DFT results

HSE06 predicts that orthorhombic FrLaO₂ [Pna2₁, no. 33] has a high-frequency dielectric constant of 3.10, a lowest optical phonon frequency of 32 cm⁻¹ and a maximum phonon frequency ω_max of 623 cm⁻¹.
In experiments on Ba2MgWO6 (Fm-3m), the bulk modulus is 137 GPa (powder, high-pressure equation of state). r2SCAN gives double perovskite Ba₂MgWO₆ [Fm3̄m, no. 225] a B_0 of 136 GPa.
r2SCAN+rVV10 predicts that orthorhombic La₃Si₃F₂ [Cmcm, no. 63] has an E_form of -2.04 eV per atom.
at 0 K, r2SCAN predicts that LuAlO3 [R3c] has a max. clamped EO coefficient r_ij of 3.86 pm/V, a n³r^S in the optimum orientation of 28.1 pm/V and a maximum ratio of clamped n³r to the dielectric constant in the field direction of 1.03 pm/V.
PBEsol, quasi-harmonic to first order predicts that hexagonal Dy₂CuP₂ [P6₃/mmc, no. 194] has an average linear thermal expansion coefficient from 300 to 1000 K calculated with PBEsol of 9.9 ×10⁻⁶ K⁻¹, an average linear thermal expansion coefficient at 300 K (PBEsol) of 9.3 ×10⁻⁶ K⁻¹, a mode-averaged Grüneisen parameter at 300 K calculated with the PBEsol functional of 1.48 and an isochoric thermal pressure coefficient at 300 K calculated with the PBEsol functional of 3.03 MPa/K.
r2SCAN+rVV10 predicts that Li2HgSiTe4 [I-4] has a density of 5.13 g cm⁻³, an energy relative to competing phases of 4 meV/atom and an energy of cohesion of 2.87 eV per atom.
self-consistent phonons (a learned potential corrected by r2SCAN, on DFT's structure as the potential relaxed it when warm) predicts that orthorhombic ZnSnN₂ [Pmc2₁, no. 26] (temperature: 300) has a lowest static phonon frequency in the supercell at 300 K (SCPH, r2SCAN-corrected potential) of 69 cm⁻¹, a lowest static phonon frequency among unit-cell-doubling modes at 300 K from SCPH using an r²SCAN-corrected interatomic potential of 69 cm⁻¹, a static frequency of the lowest Γ-point optical phonon at 300 K from SCPH with an r2SCAN-corrected potential of 87 cm⁻¹, an anharmonicity measure σ at 300 K from SCPH with an r2SCAN-corrected potential of 0.20, a volume at 300 K from SCPH with an r2SCAN-corrected machine-learned potential of 13.55 Å^3/atom and a SCPH lattice vibrational free energy at 300 K (r2SCAN-corrected machine-learned force field) of 37.4 meV/atom.
r2SCAN+rVV10 gives Lu4PbC2Sb [Pmma] a density of 10.76 g cm⁻³, an energy relative to competing phases of 12 meV/atom, an energy of cohesion of 5.75 eV per atom and a DOS at the Fermi level of 0.37 per eV per atom.
r2SCAN gives tetragonal K₂PbP₄O₁₂ [I4̄, no. 82] an E_form of -2.34 eV per atom.
r2SCAN+rVV10 predicts that rhombohedral GaSiS [R3̄m, no. 166] has a conduction-band effective mass of 0.22 mₑ.
r2SCAN+rVV10, for the best-conducting or the mean polarisation predicts that Ba4Hg2Te3 [P-3m1] has a ħω at interband Im ε = 1 (best-conducting or mean polarization) of 0.40 eV and a lowest plasmon excitation energy (polarization-averaged or polarized along the best-conducting direction) of 10.38 eV.
r2SCAN predicts that orthorhombic CrAsO₄ [Cmmm, no. 65] has a maximum local magnetic moment of 2.32 μB, a magnetization of 0.00 T and a FM stabilisation energy against the most favourable competing order of -61 meV per magnetic atom.